At the GFN1-xTB (tight binding) level, Ti3GeO8 (P3m1) (+2% biaxial strain in the (11-20) plane) shows a volume of 21.3 Å³/atom.

At the MACE-MPA-0 (machine-learned potential) level, AgCoMo₃Nb₃ (R3) shows a volume of 16.1 Å³/atom.

According to DFT-PBEsol, ordered Hf₀.₅Zr₀.₅O₂ (Pc) has a volume of 11.1 Å³/atom.

According to PBE+D3(BJ), ordered GaSe₀.₁₂₅S₀.₈₇₅ (P3m1) has a volume of 21.8 Å³/atom.

According to DFT (r2SCAN), ordered In₀.₅Al₀.₅As₀.₅Sb₀.₅ (R3m) (under uniaxial strain of -0.5% in the [0001] direction) has a volume of 28.8 Å³/atom.

According to DFT-PBE, GeHf₂Si₄Ti (Pm) (under uniaxial strain of +1.2% in the [010] direction) has a volume of 17.0 Å³/atom.

According to DFT-PBE, CuNaSe (P4/nmm) ((110) in-plane biaxial strain of +1.6%) has a volume of 19.7 Å³/atom. Experiment gives unstrained CuNaSe (P4/nmm) a volume of 19.11 Å³/atom (diffraction).

At the r²SCAN+SOC level, ThSi2 (I4/mmm) shows a volume of 20.5 Å³/atom. As measured, ThSi2 (P6/mmm) has a volume of 20.38 Å³/atom (diffraction).